{"formula": "Cs2MgBr2Cl2", "sg": "Pnma", "xc": "HSEsol", "theoretical energy gap [eV]": 5.84}
{"formula": "BiGdO8V2", "sg": "I-4", "xc": "DFT-r2SCAN", "G-modulus [GPa]": 55, "tensile modulus [GPa]": 146}
{"formula": "I3La2", "sg": "C2/m", "xc": "r2SCAN+rVV10", "density ρ [g/cm3]": 5.42, "formation energy ΔE_cp relative to the most competing phases [meV/atom]": 91, "cohesive energy E_c [eV/atom]": 3.98}
{"formula": "FeLuNi", "sg": "Imma", "xc": "DFT-r2SCAN", "ΔH_f [eV/atom]": -0.26}
{"formula": "Ba3O2Cl2", "sg": "Pnma", "xc": "r2SCAN+rVV10", "net magnetization [μB per atom]": 0.00}
{"formula": "ordered RbTa0.5Nb0.5O3", "sg": "R3m", "xc": "r2SCANh", "net magnetization [μB per atom]": 0.00}
{"formula": "Ba4MnO5", "sg": "Pmmn", "xc": "DFT-r2SCAN", "theoretical energy gap [eV]": 0.21}
{"formula": "I7Ta3", "sg": "Cmce", "xc": "DFT-HSE06", "theoretical min. direct gap [eV]": 1.23}
{"formula": "Hf3Mo3Ir2", "sg": "R32", "xc": "DFT-r2SCAN", "atomic volume [Å3/atom]": 17.1}
{"formula": "BLiO2", "sg": "Pnma", "xc": "r2SCAN+rVV10", "atomic volume [Å3/atom]": 9.3, "expt.": "BLiO2 (P21/c): volume 9.26 Å³/atom (diffraction)"}
{"formula": "MnPTa", "sg": "Pnma", "xc": "DFT-r2SCAN", "largest atom-resolved magnetic moment [μB]": 2.31, "spontaneous magnetization [T]": 0.00, "absolute spin polarisation at the Fermi level [%]": 0.0, "magnetic energy difference ΔE = E_other − E_FM (lowest-energy other order) [meV per magnetic atom]": -114}
{"formula": "BaThCl6", "sg": "P-6", "xc": "r2SCAN+rVV10", "density ρ [g/cm3]": 4.27, "formation energy ΔE_cp relative to the most competing phases [meV/atom]": 9, "cohesive energy E_c [eV/atom]": 4.80}
{"formula": "Ga7ZnZr2", "sg": "Pmmm", "xc": "DFT-PBE", "atomic volume [Å3/atom]": 17.9}
{"formula": "F6SiSr", "sg": "I4/m", "xc": "r2SCAN0", "theoretical min. direct gap [eV]": 10.72, "density ρ [g/cm3]": 2.91, "formation energy ΔE_cp relative to the most competing phases [meV/atom]": 35}
{"formula": "LiO3P", "sg": "I-42d", "xc": "a fit to the RPA's screening (on r2SCAN's bands)", "screening wave vector [Å⁻¹]": 1.40}
{"formula": "Hf4O13Ta2", "sg": "P-1", "xc": "DFT-HSE06", "theoretical energy gap [eV]": 5.11}
{"formula": "F6NaRh", "sg": "I-4m2", "xc": "DFT-r2SCAN", "ΔH_f [eV/atom]": -1.94}
{"formula": "Cs2AgEuCl6", "sg": "Fm-3m", "xc": "DFT-HSE06", "theoretical min. direct gap [eV]": 1.13}
{"formula": "MnPSr", "sg": "P4/nmm", "xc": "r2SCAN+rVV10", "density ρ [g/cm3]": 3.95, "cohesive energy E_c [eV/atom]": 3.88, "DOS at E_F [per eV per atom]": 0.30}
{"formula": "huanzalaite (MgO4W)", "xc": "DFT-HSE06", "theoretical min. direct gap [eV]": 5.04, "density ρ [g/cm3]": 6.89, "formation energy ΔE_cp relative to the most competing phases [meV/atom]": -83, "expt.": "optical gap 4.17 eV (at an unstated temperature, by ultraviolet–visible spectroscopy, on a sample made by solid-state reaction), density 6.89 g/cm³"}
{"formula": "F3FeNa4O2", "sg": "R-3m", "xc": "r2SCAN+U", "remark": "the magnetic order is undecided", "net magnetization [μB per atom]": 0.50}
{"formula": "LaMg3N3", "sg": "P-31m", "xc": "DFT-r2SCAN", "theoretical energy gap [eV]": 2.11}
{"formula": "O'3-NaNiO2", "sg": "C2/m", "xc": "r2SCAN+U", "remark": "the magnetic order is undecided", "largest atom-resolved magnetic moment [μB]": 0.97, "absolute spin polarisation at the Fermi level [%]": 0.0, "magnetic energy difference ΔE = E_other − E_FM (lowest-energy other order) [meV per magnetic atom]": -1, "expt.": "ordered moment 1 μB (monoclinic Jahn-Teller distorted layered structure, powder, for Ni, neutron diffraction)"}
{"formula": "LiPd2Ta", "sg": "C2/m", "case": "nonmagnetic calculation", "xc": "DFT-r2SCAN", "atomic volume [Å3/atom]": 15.4}